[r2SCAN meta-GGA] Be3B8O6N6 (Pmm2), temperature: 300: r2SCAN BTE lattice thermal conductivity along c at room temperature = 9.32 W/mK
[r2SCAN meta-GGA] PtSbAs (P213), temperature: 300: r2SCAN BTE lattice thermal conductivity along c at room temperature = 17.99 W/mK
[r2SCAN meta-GGA] Pd3SnO8 (Pm), temperature: 300: r2SCAN BTE lattice thermal conductivity along c at room temperature = 33.75 W/mK
[r2SCAN meta-GGA] Mg4HgCd3Zn4As8 (I41), temperature: 300: r2SCAN BTE lattice thermal conductivity along c at room temperature = 0.42 W/mK
[r²SCAN+rVV10] PtSiS (Pca21), temperature: 300: r2SCAN BTE lattice thermal conductivity along c at room temperature = 44.31 W/mK
[r2SCAN meta-GGA] CsY2Ag3Te5 (Cmcm), temperature: 300: r2SCAN BTE lattice thermal conductivity along c at room temperature = 0.62 W/mK
[r2SCAN meta-GGA] GaSbO4 (Cmmm), temperature: 300: r2SCAN BTE lattice thermal conductivity along c at room temperature = 44.50 W/mK
[r2SCAN meta-GGA] calcite-type ScBO3 (R-3c), temperature: 300: r2SCAN BTE lattice thermal conductivity along c at room temperature = 17.13 W/mK, κ_lat/α_linear (r2SCAN, 300 K) = 3.61 MW/m [experiment: thermal conductivity = 23 W/(m K) (along c, 300 K, absolute steady-state longitudinal heat flow)]
[r2SCAN meta-GGA] MgWMoN4 (P2/m), temperature: 300: r2SCAN BTE lattice thermal conductivity along c at room temperature = 31.00 W/mK, r2SCAN isotope effect P = (κ_pure − κ_nat)/κ_nat on the lattice thermal conductivity at room temperature = 13.3 %
[r2SCAN meta-GGA] Ba2ZnN2 (I4/mmm), temperature: 300: r2SCAN BTE lattice thermal conductivity along c at room temperature = 3.22 W/mK
[r2SCAN meta-GGA] Tl2CuCdScTe4 (C2/m): r2SCAN BTE lattice thermal conductivity along c at room temperature = 0.18 W/mK
[r2SCAN meta-GGA] LaCo3O6 (C2/m), temperature: 300: r2SCAN BTE lattice thermal conductivity along c at room temperature = 13.77 W/mK
[r²SCAN+rVV10] Be3TeSe2 (P3_1), temperature: 300: r2SCAN BTE lattice thermal conductivity along c at room temperature = 36.60 W/mK
[r2SCAN meta-GGA] Li2CuVSe4 (P-42m), temperature: 300: r2SCAN BTE lattice thermal conductivity along c at room temperature = 6.94 W/mK
[r2SCAN meta-GGA] Sc2PdPtBiSb (I2_12_12_1), temperature: 300, grain: 50: r2SCAN BTE lattice thermal conductivity along c at room temperature = 6.84 W/mK, fraction of bulk lattice thermal conductivity retained at a grain size of 50 nm at room temperature (r2SCAN) = 37 %
[r²SCAN+rVV10] CdAlSbSe (R3m), temperature: 300: r2SCAN BTE lattice thermal conductivity along c at room temperature = 7.51 W/mK
[r2SCAN meta-GGA] zinc-blende ZnS (F-43m), temperature: 300: r2SCAN BTE lattice thermal conductivity along c at room temperature = 35.96 W/mK [experiment: thermal conductivity = 0.264 W/(cm K) (zincblende, 273 K)]
[r²SCAN+rVV10] Sn2GeTe3 (P3m1), temperature: 300: r2SCAN BTE lattice thermal conductivity along c at room temperature = 1.10 W/mK
[r²SCAN+rVV10] NaAl2GeAs (P3m1), temperature: 300: r2SCAN BTE lattice thermal conductivity along c at room temperature = 1.48 W/mK
[r2SCAN meta-GGA] Be2PN3 (Cmc2_1), temperature: 300: r2SCAN BTE lattice thermal conductivity along c at room temperature = 137.37 W/mK
[r2SCAN meta-GGA] ordered Ga0.2Al0.8As (I-4), temperature: 300: r2SCAN BTE lattice thermal conductivity along c at room temperature = 44.72 W/mK
[r2SCAN meta-GGA] TeO3 (R-3c), temperature: 300, grain: 20: r2SCAN BTE lattice thermal conductivity along c at room temperature = 78.72 W/mK
[r²SCAN+rVV10] Cd2ZnBe7Te10 (P-4m2), temperature: 300: r2SCAN BTE lattice thermal conductivity along c at room temperature = 2.98 W/mK
[r²SCAN+rVV10] CaCd2Sb2 (P-3m1), temperature: 300: r2SCAN BTE lattice thermal conductivity along c at room temperature = 1.77 W/mK [experiment: thermal conductivity = 1.06 W/(m K) (295 K, less the electrons' part, measured total less a negligible Wiedemann-Franz part)]
[r2SCAN meta-GGA] CaHgO2 (R-3m), temperature: 300, grain: 20: r2SCAN BTE lattice thermal conductivity along c at room temperature = 19.51 W/mK
[r2SCAN meta-GGA] Ag2BiZn2AlTe2O12 (I41/acd), temperature: 300: r2SCAN BTE lattice thermal conductivity along c at room temperature = 1.40 W/mK
[r2SCAN meta-GGA] Ca3Sb2 (Pnma), temperature: 300: r2SCAN BTE lattice thermal conductivity along c at room temperature = 1.36 W/mK
[r2SCAN meta-GGA] AlGe2Si2As (Imm2), temperature: 300: r2SCAN BTE lattice thermal conductivity along c at room temperature = 70.84 W/mK, r2SCAN isotope effect P = (κ_pure − κ_nat)/κ_nat on the lattice thermal conductivity at room temperature = 21.1 %
[r2SCAN meta-GGA] Ag2Be6GaAlO10 (P-3m1), temperature: 300: r2SCAN BTE lattice thermal conductivity along c at room temperature = 10.81 W/mK
[r2SCAN meta-GGA] CaGa2AlON3 (P3m1), temperature: 300: r2SCAN BTE lattice thermal conductivity along c at room temperature = 33.24 W/mK
[r2SCAN meta-GGA] Ca2Pb3O8 (C2/m), temperature: 300: r2SCAN BTE lattice thermal conductivity along c at room temperature = 2.76 W/mK
[r2SCAN meta-GGA] Cs3AuSi4 (Pmmn), temperature: 300: r2SCAN BTE lattice thermal conductivity along c at room temperature = 0.68 W/mK